With optB88-vdW, we obtain for SrAuAg (space group P-6m2) a θ_D from the mean sound velocity of 163.4 K.
Calculations on orthorhombic Ti3N (space group Cmmm) (at the lattice parameters of Ti3O) with r2SCAN yield a lowest ω_opt(Γ) (< 0 if imaginary) of 188.9 cm^-1, an electron-phonon mass enhancement parameter λ of 0.338 and a mean free path of electrons at room temperature of 5.513 nm.
With PBEsol, we obtain for rhombohedral TaAg7O6 (space group R3) a harmonic mean of the directional hole effective masses of 1.668 m_e.
With PBEsol, we obtain for VP4 (space group C2/c) an enthalpy of formation of -0.4 eV atom⁻¹.
With SevenNet-l3i5 (machine-learned potential), we obtain for Ca2CdSe3 (space group Immm) (remark: without LO-TO splitting) a highest phonon wavenumber at q = 0 (without LO–TO splitting) of 255 cm^-1.
Calculations on tetragonal cerium dicarbide (space group I4/mmm) with PBEsol yield a lowest ω_opt(Γ) (< 0 if imaginary) of 336.6 cm^-1.
With HSE06, we obtain for tetragonal Mg2NaRbP2 (space group P4mm) a calculated E_g^dir of 2.069 eV.
Calculations on Lu2AsBi (space group R-3m) with HSE06 yield a calculated VBM–CBM gap of 0.0 eV.
Calculations on tetragonal LGSe (space group I-42d) with HSE06 yield a calculated VBM–CBM gap of 3.2 eV. When it is measured, the band gap is 3.4 eV (powder, optical band gap).
With PBEsol, we obtain for hexagonal Ag3SrSi2 (space group P6/mmm) a lowest ω_opt(Γ) (< 0 if imaginary) of 70.62 cm^-1.
With PBEsol, we obtain for orthorhombic Pt3Na2Se4 (space group Fmmm) (remark: without LO-TO splitting) a highest phonon wavenumber at q = 0 (without LO–TO splitting) of 239 cm^-1.
With PET-OMAD-S (machine-learned potential), we obtain for MgCd4S5 (space group I-4m2) a lowest ω_opt(Γ) (< 0 if imaginary) of 41.18 cm^-1.
With r2SCAN, we obtain for LiBaTlSb2 (space group I-4m2) an average volume per atom of 31 Å^3/atom.
Calculations on CdZn3Se3Te (space group P3m1) with Stillinger-Weber (force field) yield a bulk elastic modulus of 67 GPa.
With HSE06, we obtain for hexagonal Sc2SeS (space group P6_3/mmc) a lowest ω_opt(Γ) (< 0 if imaginary) of 103.7 cm^-1.
With HSE06, we obtain for trigonal Rh9V2Hf (space group P-3m1) ((0001)-plane biaxial strain: +1.6%) an electronic DOS in a window of about ±0.4 eV centered on the Fermi energy of 0.449 states/eV per atom, an E_strain of 12.34 meV atom⁻¹ and an avg. in-plane stress (+ = tension) of 8.709 GPa.
Calculations on tetragonal AlInP2 (space group I-42d) with PET-OMat-S (machine-learned potential) yield an average volume per atom of 23 Å^3/atom.
With optB88-vdW, we obtain for orthorhombic Fe6Ta3ZrHf2 (space group Cmmm) (remark: doubtful: it includes the strain energy of another functional's geometry) an enthalpy of formation of -0.3 eV atom⁻¹.
With B3LYP, we obtain for tetragonal GdTeF (space group P4/nmm) a maximum site-projected spin moment of 6.868 Bohr magnetons.
With HISS, we obtain for orthorhombic lead metavanadate (space group C222) a frequency of the highest optical mode at Γ in the computed cell of 1054 cm^-1.
With HSE06, we obtain for tetragonal CuSrBaO2Se (space group I4/mmm) (+1.5% biaxial strain parallel to (001), zero out-of-plane strain) a calculated VBM–CBM gap of 0.0 eV.
With GW (G0W0 from HSE06), we obtain for chalcopyrite copper indium sulfide ((001)-plane biaxial strain: +3%) a calculated VBM–CBM gap of 1.0 eV. In the lab, unstrained CuInS2 (chalcopyrite, I-42d) shows a band gap of 1.55 eV (single crystal, optical absorption).
With HSE06, we obtain for trigonal Cd7MgS8 (space group P3m1) (remark: doubtful: it includes the strain energy of another functional's geometry) an enthalpy of formation of -0.9 eV atom⁻¹.
With revTPSS, we obtain for trigonal ZnSrAsH (space group P3m1) a CBM effective mass of 0.19 m_e.